DFT results

With DFT (PBEsol), we obtain for Mn substituting for Al (next to 6 Al and 6 Ti) in TiAl2 (I41/amd) (12.5% Mn) a unit-cell edge length a of 3.882 Å, a c-axis lattice parameter of 24.19 Å, an average distance from the dopant site to its 12 nearest neighbors of 2.751 Å and a lattice volume change on a per-atom basis of -2.369 %.
With DFT (r2SCAN), we obtain for NbTa4Hf3C8 (No. 10) a unit-cell edge length a of 6.406 Å, a cell parameter along the b axis of 3.194 Å and a c-axis lattice parameter of 9.057 Å.
With DFT (r2SCAN), we obtain for substitutional iridium on the platinum site (Ir_Pt) in Pt2YB (No. 153) (1-in-18 replacement) a unit-cell edge length a of 5.332 Å, a c-axis lattice parameter of 7.911 Å, an average distance from the dopant site to its 2 nearest neighbors of 2.039 Å and a lattice volume change on a per-atom basis of -0.237 %.
Calculations on substitutional antimony on the selenium site (Sb_Se) (next to 1 Hg and 3 Mg) in HgMgSe2 (No. 31) (1-in-16 replacement) with DFT (r2SCAN) yield a unit-cell edge length a of 4.333 Å, a cell parameter along the b axis of 8.540 Å, a c-axis lattice parameter of 6.107 Å, an average distance from the dopant site to its 4 nearest neighbors of 2.758 Å and a lattice volume change on a per-atom basis of 1.504 %.
With DFT (r2SCAN), we obtain for substitutional iodine on the selenium site (I_Se) (site 1 of 2) in Zr6C2NSe3 (No. 12) (1-in-9 replacement) a unit-cell edge length a of 6.062 Å, a cell parameter along the b axis of 10.51 Å, a c-axis lattice parameter of 6.633 Å, an average distance from the dopant site to its 6 nearest neighbors of 2.941 Å and a lattice volume change on a per-atom basis of 1.613 %.
With DFT (r2SCAN), we obtain for Pt4Rh (No. 166) a unit-cell edge length a of 2.767 Å, a c-axis lattice parameter of 33.92 Å, a ρ_calc of 19.57 g cm⁻³, a mean NN distance of 2.734 Å and a minimum nearest-neighbour distance of 2.712 Å.
Calculations on MnBa2S3 (No. 62) with DFT (r2SCAN) (remark: not the ground state) yield a unit-cell edge length a of 8.855 Å, a cell parameter along the b axis of 4.333 Å and a c-axis lattice parameter of 17.17 Å. Experimentally, it has a = 8.814, b = 4.302, c = 17.048 Å (diffraction, on the paper's own axes).
With hybrid DFT (HSE06), we obtain for AuO (P21/c) a unit-cell edge length a of 5.894 Å, a cell parameter along the b axis of 3.867 Å and a c-axis lattice parameter of 5.582 Å.
Calculations on Sb substituting for As in InB2P2As (P3m1) (1 in 4) with DFT (r2SCAN) yield a unit-cell edge length a of 3.585 Å, a c-axis lattice parameter of 9.144 Å, an average distance from the dopant site to its 4 nearest neighbors of 2.263 Å and a lattice volume change on a per-atom basis of 2.580 %.
With DFT (r2SCAN), we obtain for substitutional sulfur on the arsenic site (S_As) (next to 3 Au and 6 Ca) in AuCaAs (No. 157) (1-in-9 replacement) a unit-cell edge length a of 7.372 Å, a c-axis lattice parameter of 4.160 Å, an average distance from the dopant site to its 9 nearest neighbors of 3.053 Å and a lattice volume change on a per-atom basis of 3.033 %.
With DFT (PBEsol), we obtain for In substituting for Si in Fe3Si (Fm-3m) (1 in 8) a unit-cell edge length a of 5.581 Å, an average distance from the dopant site to its 8 nearest neighbors of 2.526 Å and a lattice volume change on a per-atom basis of 2.940 %.
With DFT (r2SCAN), we obtain for substitutional boron on the silicon site (B_Si) (site 3 of 5) in Sn3Ge4Si5 (No. 6) (1-in-10 replacement) a unit-cell edge length a of 7.012 Å, a cell parameter along the b axis of 4.038 Å, a c-axis lattice parameter of 9.999 Å, an average distance from the dopant site to its 4 nearest neighbors of 2.168 Å and a lattice volume change on a per-atom basis of -3.418 %.
Calculations on substitutional zinc on the manganese site (Zn_Mn) (10-fold site) in Bi3RhMn (No. 12) (1-in-6 replacement) with DFT (r2SCAN) yield a unit-cell edge length a of 8.862 Å, a cell parameter along the b axis of 14.01 Å, a c-axis lattice parameter of 4.155 Å, an average distance from the dopant site to its 2 nearest neighbors of 2.534 Å and a lattice volume change on a per-atom basis of -0.188 %.
Calculations on substitutional titanium on the zirconium site (Ti_Zr) in TaZrC2 (No. 166) (1-in-8 replacement) with DFT (r2SCAN) yield a unit-cell edge length a of 3.222 Å, a c-axis lattice parameter of 31.64 Å, an average distance from the dopant site to its 6 nearest neighbors of 2.267 Å and a lattice volume change on a per-atom basis of -1.304 %.
Calculations on substitutional nickel on the cobalt site (Ni_Co) (site 5 of 5) in Co9Fe (No. 187) (with 3.7% nickel) with DFT (r2SCAN) yield a unit-cell edge length a of 2.476 Å, a c-axis lattice parameter of 20.31 Å, an average distance from the dopant site to its 12 nearest neighbors of 2.485 Å and a lattice volume change on a per-atom basis of -0.358 %.
Calculations on RbCsTe (No. 129) with DFT (r2SCAN) yield a unit-cell edge length a of 6.191 Å, a c-axis lattice parameter of 8.771 Å, a ρ_calc of 3.418 g cm⁻³, a mean NN distance of 3.771 Å and a mean nearest-neighbour (NN) distance of tellurium for a coordination number of 8 of 3.795 Å.
Calculations on substitutional antimony on the germanium site (Sb_Ge) (site 1 of 2) in ZnMgGe3O8 (No. 8) (with 8.33% antimony) with DFT (r2SCAN) yield a unit-cell edge length a of 9.918 Å, a cell parameter along the b axis of 5.706 Å, a c-axis lattice parameter of 4.989 Å, an average distance from the dopant site to its 6 nearest neighbors of 2.076 Å and a lattice volume change on a per-atom basis of 2.404 %.
With DFT (r2SCAN), we obtain for an atomically thin sheet of PtNbSe2Te2 a unit-cell edge length a of 3.686 Å, a cell parameter along the b axis of 6.273 Å, a mean NN distance of 2.596 Å, a thickness between the outermost atoms of 3.612 Å and a mean nearest-neighbour (NN) distance of selenium for a coordination number of 3 of 2.590 Å.
With DFT (r2SCAN), we obtain for InAu2Sr (No. 166) a unit-cell edge length a of 4.760 Å and a c-axis lattice parameter of 15.52 Å.
With DFT (r2SCAN), we obtain for substitutional nitrogen on the carbon site (N_C) (site 3 of 7) in TiNb2Hf4C7 (No. 44) (1-in-14 replacement) a unit-cell edge length a of 3.219 Å, a cell parameter along the b axis of 4.543 Å, a c-axis lattice parameter of 22.51 Å, an average distance from the dopant site to its 6 nearest neighbors of 2.286 Å and a lattice volume change on a per-atom basis of -0.407 %.
Calculations on BaTeSe2 (C2/c) with DFT (PBEsol) yield a unit-cell edge length a of 6.976 Å, a cell parameter along the b axis of 9.437 Å and a c-axis lattice parameter of 7.367 Å.
With r2SCAN+D3(BJ), we obtain for substitutional selenium on the tellurium site (Se_Te) in VSiTe (No. 129) (1-in-8 replacement) a unit-cell edge length a of 3.415 Å, a c-axis lattice parameter of 9.524 Å, an average distance from the dopant site to its 4 nearest neighbors of 2.600 Å and a lattice volume change on a per-atom basis of -1.354 %.
With hybrid DFT (HSE06), we obtain for Cu substituting for Ga in hexagonal YGaO3 (P63cm) (1 in 6) a unit-cell edge length a of 6.074 Å, a c-axis lattice parameter of 11.49 Å, an average distance from the dopant site to its 5 nearest neighbors of 1.982 Å and a lattice volume change on a per-atom basis of -0.091 %.
Calculations on Ga substituting for Cd (site 4 of 5) in MgCd5S2Te4 (P1) (1 in 10) with DFT (r2SCAN) yield a unit-cell edge length a of 4.433 Å, a cell parameter along the b axis of 7.698 Å, a c-axis lattice parameter of 11.86 Å, an average distance from the dopant site to its 4 nearest neighbors of 2.712 Å and a lattice volume change on a per-atom basis of -0.342 %.